Simulation summary

TlGaGeSiO6 [I41/a], (110) surface by r²SCAN -> surface energy σ 0.96 J/m2
tetragonal LiBO2, temperature: 300 by HSE06 -> maximum directional lattice thermal conductivity κ_lat at T = 300 K (BTE with HSE06 force constants) 38.33 W m⁻¹ K⁻¹, Tr(κL)/3 of the isotope-pure crystal at 300 K from the phonon Boltzmann equation with HSE06 38.08 W m⁻¹ K⁻¹, four-phonon scattering fraction for heat-carrying phonons at 300 K (BTE, HSE06) 3.9 %, phonon MFP at 50% of cumulative κL at 300 K from the HSE06 Boltzmann transport equation 73.6 nm, phonon thermal conductivity along a at 300 K from the BTE with HSE06 force constants 35.98 W m⁻¹ K⁻¹, HSE06 phonon thermal conductivity in the b direction at 300 K from Boltzmann transport theory 35.98 W m⁻¹ K⁻¹
orthorhombic CsPbCl3 [Pnma] by r2SCAN+rVV10 -> incompressibility 24 GPa; vs experiment: bulk modulus 25.4 GPa (3D perovskite, single crystal, equation-of-state fit to published single-crystal X-ray data)
GeO [P212121] by phonons at Γ and the response to a field (r2SCAN) -> static dielectric constant used in AMSET 13.5, polar phonon effective energy ħω_eff 65 meV